Computed values

DFT-PBEsol predicts that tetragonal PdSrZn3 in I4mm has a heat of formation of -0.35 eV/atom.
DFT-HSE06 predicts that hexagonal B6Hf2Si in P6/mmm (remark: without LO-TO splitting) has a top zone-centre optical mode of 915 cm⁻¹.
DFT-HSE06 predicts that rhombohedral BiH4P3Ra4 in R3m (remark: doubtful: it includes the strain energy of another functional's geometry) has a heat of formation of -0.65 eV/atom.
PET-OMAD-S (machine-learned potential) predicts that tetragonal AgCuSc2 in P4/mmm (remark: doubtful: the cell and its end members may not have kept one structure) has a mixing energy relative to ScAg and ScCu in the Pm-3m structure of 27.48 meV/atom.
N12 predicts that rhombohedral B6Ta2W in R-3m has a heat of formation of -0.64 eV/atom.
WC gives KO3Cl phase II in R3m an average volume per atom of 15.8 Å^3/atom. Experiment gives KO3Cl (P21/m) a volume of 17.05 Å³/atom (diffraction).
DFT-r2SCAN predicts that rhombohedral H6PdSr in R-3m (ε = -2.25% along [0001], all other strain components zero) has a calculated band gap of 2.21 eV.
rev-vdW-DF2 predicts that trigonal Hf3Se4Te2 in P-3m1 (remark: without LO-TO splitting) has a top zone-centre optical mode of 221 cm⁻¹.
DFT-HSE06 gives cubic CsHgRbTe in F-43m a calculated band gap of 2.54 eV.
PET-OMat-S (machine-learned potential) gives Hg4Cd3Se2Te5 in R3m a C44 of 12.32 GPa, a Voigt-Reuss-Hill Poisson ratio ν_VRH of 0.324, a polycrystalline P-wave velocity of 2.879 km s⁻¹, a S-wave velocity of the polycrystalline material of 1.468 km s⁻¹ and a Debye temperature Θ_D from the average sound velocity of 149.9 K.
DFT-HSE06 predicts that SrO2 in Immm has an average volume per atom of 15.3 Å^3/atom. In the lab, SrO2 (I4/mmm) shows a volume of 13.76 Å³/atom (diffraction).
DFT-PBEsol gives tetragonal AgGa2In3S4Se4 in P-4 a heat of formation of -0.52 eV/atom.
DFT-r2SCAN predicts that orthorhombic NiPtTiZn in F222 has a lattice parameter a of 5.447 angstrom, a b-axis lattice constant of 5.448 angstrom, a unit-cell parameter c of 7.287 angstrom, a calculated density of 11.27 g/cc, a nearest-neighbor distance averaged over all atoms of 2.651 angstrom and a mean interatomic distance between platinum and its 12 nearest neighbouring atoms of 2.675 angstrom.
WC gives hexagonal OY2 in P6_3mc a density of states N(E) averaged over approximately E_F ± 0.2 eV of 0.884 states/eV per atom.
PET-OMat-S (machine-learned potential) predicts that orthorhombic C2IrLa in Cmcm has an average volume per atom of 14.6 Å^3/atom.
DFT-r2SCAN predicts that trigonal F6KNaTi in P312 has a heat of formation of -3.48 eV/atom.
HISS+SOC gives triclinic ordered In0.5Al0.5 in P-1 (keeping the InSn lattice) a calculated band gap of 0.00 eV.
PET-OMAD-S (machine-learned potential) predicts that InAl2GaN2Sb2 in Pm (remark: without LO-TO splitting) has a top zone-centre optical mode of 719 cm⁻¹.
DFT (LDA) predicts that Ti3NbC2N2 in Pmm2 has a density of states N(E) averaged over approximately E_F ± 0.2 eV of 0.783 states/eV per atom, a spin polarisation near the Fermi level of 1.81 % and a max. atomic spin moment m_s of 0.056 μB.
rVV10 predicts that TiSn3SSe7 in P3m1 has a G_Hill of 18.00 GPa, a VRH Young's modulus of 46.12 GPa, a C11 of 98.49 GPa, a C12 of 28.85 GPa, a C13 of 18.01 GPa and a C33 of 34.53 GPa.
DFT-PBEsol predicts that Nb5Fe in P4/mmm has a C13 of 137.8 GPa, a C33 of 291.5 GPa, a C44 of 35.54 GPa, a max. atomic spin moment m_s of 1.004 μB, a Voigt-Reuss-Hill Poisson ratio ν_VRH of 0.399 and a polycrystalline P-wave velocity of 5.280 km s⁻¹.
HISS gives Co2PtNi in I4/mmm (-3% biaxial strain in the (100) plane) (remark: doubtful: the run may have ended in a false, metastable or unconverged electronic or spin state) a net magnetic moment μ of 1.35 μB/atom.
PET-OMat-S (machine-learned potential) gives orthorhombic Cu2HfRb2S4 in C222 a heat of formation of -1.08 eV/atom.
DFT-HSE06 predicts that trigonal GaO3Si in P-31m (remark: doubtful) has a directionally averaged hole effective mass (harmonic mean) of 1.055 m0.